Computed values

We ran DFT-PBEsol on Sc3Ir2Zn (P4/mmm, No. 123) and found that its calculated band gap is 0.0 eV.
When Al4NAs2Bi (I-4, No. 82) is calculated with DFT-r2SCAN (remark: without LO-TO splitting), the highest zone-center phonon frequency is 548 cm-1.
When Co2Zn2Si (P-3m1, No. 164) is calculated with HISS, the volume is 12 Å³/atom.
We ran SevenNet-0 (machine-learned potential) on BNbO4 (F-43m, No. 216) ((001) plane strained biaxially by +2%) and found that its volume is 19 Å³/atom. Experimentally, unstrained BNbO4 (I41/amd) has a volume of 8.81 Å³/atom (diffraction).
We ran HSEsol on pyrochlore Lu2Ti2O7 (Fd-3m) (at 3 GPa) and found that its calculated band gap is 4.3 eV.
When MoZn2Ga (P4/mmm) is calculated with vdW-DF2 (remark: without LO-TO splitting), the highest zone-center phonon frequency is 201 cm-1.
We ran LAK on TaNi6In (P4/mmm) (remark: doubtful: it includes the strain energy of another functional's geometry) and found that its formation energy is -0.1 eV/atom.
We ran DFT-HSE06 on BaMgGaSn2 (I-4m2, No. 119) and found that its bulk modulus is 39 GPa.
When FePd2Rh (I-4m2) (at 4 GPa) is calculated with DFT-PBEsol, the density of states within about 0.2 eV of the Fermi level is 1.270 states/eV per atom, the mean Fermi velocity is 2.532 10⁵ m/s, the spin polarisation near the Fermi level is 8.84 % and the largest spin moment on one atom is 3.088 μB.
When CdSiPBi (I212121, No. 24) is calculated with DFT-PBEsol, the volume is 26 Å³/atom.
We ran PET-MAD-S 1.6 (machine-learned potential) on BaAuIn3 (I4mm, No. 107) ((110) plane strained biaxially by +2%) and found that its energy relative to the unstrained cell is 5.509 meV/atom and its mean in-plane stress, positive in tension is 1.564 GPa.
When BaGa2Te4 (P4/nbm, No. 125) is calculated with DFT (LDA), the shear modulus (Hill average) is 15.15 GPa, the Young's modulus (Hill average) is 38.49 GPa, the elastic constant C11 is 43.60 GPa, the elastic constant C12 is 17.65 GPa, the elastic constant C13 is 16.91 GPa and the elastic constant C33 is 63.93 GPa.
We ran rVV10 on Cu2CrS4 (P-42m, No. 111) ((001) plane strained biaxially by -2%) and found that its energy relative to the unstrained cell is 6.338 meV/atom and its mean in-plane stress, positive in tension is -2.562 GPa.
We ran DFT-HSE06 on Be4ZnCdSe6 (P1) and found that its density is 4.846 g/cm³, its mean distance to the nearest neighbour is 2.278 Å, its lattice constant a is 6.560 Å, its lattice constant b is 6.596 Å, its lattice constant c is 6.627 Å and its mean distance from Zn to its 4 nearest neighbours is 2.464 Å.
When Ca2OPo (P4/nmm, No. 129) is calculated with DFT-HSE06, the bulk modulus is 51 GPa.
We ran DFT (LDA) on WPt3 (I4/mmm, No. 139) and found that its calculated band gap is 0.0 eV.